First-principles data

Within DFT-PBEsol, MgCd2Ga [Cmcm] is found to have an atomic volume of 20.0 A^3/atom. Within HSE12s, NiPdAl [P4/mbm] (1 + 1 superlattice) is found to have an atomic volume of 13.4 A^3/atom. IrSnPb [P4/mmm] (2 + 2 superlattice) was studied in rSCAN, where its atomic volume equals 22.9 A^3/atom. YLuAg2Te4 [P-3m1] (2/2 superlattice) was studied in hybrid DFT (HSE06), where its atomic volume equals 28.6 A^3/atom. Within DFT (r2SCAN), Ba2La4FeCo [R3m] (2/2 superlattice) is found to have an atomic volume of 36.7 A^3/atom. YScC3N6 [P2_1/m] (2/2 superlattice) was studied in PET-OMAD-S (machine-learned potential), where its atomic volume equals 11.6 A^3/atom. Within DFT (LDA), Fe2CoNi [Pmmm] (remark: doubtful) is found to have an atomic volume of 10.1 A^3/atom. Within DFT (r2SCAN), TiMoMgC [P63mc] is found to have an atomic volume of 14.7 A^3/atom. ZrPdGa [P63/mmc] was studied in hybrid DFT (HSE06), where its atomic volume equals 17.0 A^3/atom. NbMoB4 [P6/mmm] (1/1 superlattice) was studied in DFT-PBEsol, where its atomic volume equals 8.8 A^3/atom. SrFeCoP2 [I-4m2] was studied in SOGGA, where its atomic volume equals 15.7 A^3/atom. Within PET-OMAD-S (machine-learned potential), Nb2V2PdIn [Cmm2] (2/2 superlattice) is found to have an atomic volume of 15.9 A^3/atom. SrCaF4 [P4/mmm] (3/3 superlattice) was studied in r2SCAN+rVV10, where its atomic volume equals 14.6 A^3/atom. CoAgPtNiAl4 [Pmm2] (2/2 superlattice) was studied in MACE-MPA-0 (machine-learned potential), where its atomic volume equals 13.5 A^3/atom. As measured, CoSn2 (I4/mcm) has a volume of 18.42 Å³/atom (diffraction). CoSn2 [I4/mcm] was studied in DFT (r2SCAN), where its atomic volume equals 18.0 A^3/atom. AgIn3SbAsSe2 [Pmm2] (3/3 superlattice) was studied in DFT (r2SCAN), where its atomic volume equals 29.9 A^3/atom. Within DFT (r2SCAN), LaCoGa2Bi [P4/mmm] is found to have an atomic volume of 22.7 A^3/atom. Within DFT-PBEsol, VPdPt4 [C2/m] is found to have an atomic volume of 14.5 A^3/atom. Within MACE-MPA-0 (machine-learned potential), NiSnBi2 [P3m1] is found to have an atomic volume of 31.7 A^3/atom. TaNbPd2 [Pmma] (1/1 superlattice) was studied in PET-MAD-S 1.6 (machine-learned potential), where its atomic volume equals 16.5 A^3/atom. Within DFT (LDA), Cd2ZnHgS4 [Pm] (1/1 superlattice) is found to have an atomic volume of 22.9 A^3/atom. In the lab, SrO2 (I4/mmm) shows a volume of 13.76 Å³/atom (diffraction). Within hybrid DFT (HSE06), SrO2 [C2/c] is found to have an atomic volume of 15.2 A^3/atom. Within r2SCAN+D3(BJ), Zn2SeS [P-4m2] (3 + 3 superlattice) is found to have an atomic volume of 20.8 A^3/atom. Within DFT-PBEsol, Sc2RuLi [Fm-3m] is found to have an atomic volume of 16.8 A^3/atom.